rhombohedral KAsF6 (R-3) by LDA => elastic stiffness c33 83.89 GPa, elastic stiffness c44 13.17 GPa, ν_VRH 0.279, aggregate compressional wave velocity VP 4.017 km/s, polycrystalline shear wave velocity 2.223 km/s, elastic-constant Debye temperature TD 319.4 K
alpha-cristobalite SiO2 (P41212) by PBEsol => elastic stiffness c33 45.21 GPa, elastic stiffness c44 71.07 GPa, aggregate compressional wave velocity VP 5.487 km/s, polycrystalline shear wave velocity 4.226 km/s, elastic-constant Debye temperature TD 546.1 K; vs experimental value: C33 42.4 GPa (Brillouin scattering), C44 67.2 GPa (Brillouin scattering), Debye temperature 475 K (cristobalite, low-temperature limit); SiO2 (P3121): transverse speed of sound 4.09 km/s (295 K, Voigt-Reuss-Hill average of measured elastic constants); SiO2 (amorphous): longitudinal speed of sound 5.95 km/s (isotropic glass)
hexagonal gallium mononitride by LDA => elastic stiffness c33 402.8 GPa, elastic stiffness c44 94.65 GPa, ν_VRH 0.264, empirically estimated Vickers hardness 16.83 GPa, aggregate compressional wave velocity VP 7.488 km/s, polycrystalline shear wave velocity 4.242 km/s; vs experimental value: C33 387 GPa (wurtzite, 300 K), C44 105 GPa (298 K), Poisson's ratio 0.255 (isotropic average of measured elastic constants), Vickers hardness 12 GPa (wurtzite, single crystal, 2 N load, average, as-grown, Vickers indentation), longitudinal speed of sound 8 km/s (wurtzite), transverse speed of sound 4.44 km/s (from the single-crystal elastic constants)
SnGeO4 (I-4m2) by PBE => elastic stiffness c33 221.2 GPa, elastic stiffness c44 58.15 GPa, ν_VRH 0.321, aggregate compressional wave velocity VP 6.475 km/s, polycrystalline shear wave velocity 3.325 km/s, elastic-constant Debye temperature TD 477.8 K
AlGaCu2O4 (P-3m1) by PBE => elastic stiffness c33 486.1 GPa, elastic stiffness c44 33.84 GPa
AsScSeTe2 (R3m) by LDA => elastic stiffness c33 75.38 GPa, elastic stiffness c44 40.57 GPa, ν_VRH 0.230
Hf2CuLaO6 (P4/mmm) by PBE => elastic stiffness c33 315.7 GPa, elastic stiffness c44 24.54 GPa, ν_VRH 0.354, aggregate compressional wave velocity VP 5.499 km/s, polycrystalline shear wave velocity 2.612 km/s, elastic-constant Debye temperature TD 364.7 K
Al3NAs2 (I-4m2) by PBE => elastic stiffness c33 109.7 GPa, elastic stiffness c44 56.58 GPa, ν_VRH 0.272, empirically estimated Vickers hardness 7.231 GPa, aggregate compressional wave velocity VP 6.408 km/s, polycrystalline shear wave velocity 3.584 km/s